HSE06 hybrid DFT run on Ba4B2N4O [Cmce, #64], Ge-on-B substitution (Ge_B), 1 in 8 finished: calculated widest gap near the Fermi level = 1.713 eV, calculated gap between filled and empty levels = 1.713 eV, net spin moment of the cell = 1 μB, largest spin moment on one atom = 0.241 μB
r2SCAN meta-GGA run on ZnLi4N2 [R-3m, #166], neutral N vacancy (V_N), 28-atom cell finished: calculated widest gap near the Fermi level = 0.864 eV, calculated gap between filled and empty levels = 0.000 eV
DFT-LDA run on Sb2Se2Te [R3m], Au substituting for Sb (next to 6 Se), 1 in 14 finished: calculated widest gap near the Fermi level = 0.436 eV, calculated gap between filled and empty levels = 0.000 eV
B3LYP run on Ca3SiO [Imma], S substituting for O, 12.5% S finished: calculated widest gap near the Fermi level = 1.329 eV, calculated gap between filled and empty levels = 1.329 eV [experiment: undoped Ca3SiO (Imma): band gap = 0.87 eV (powder, diffuse reflectance)]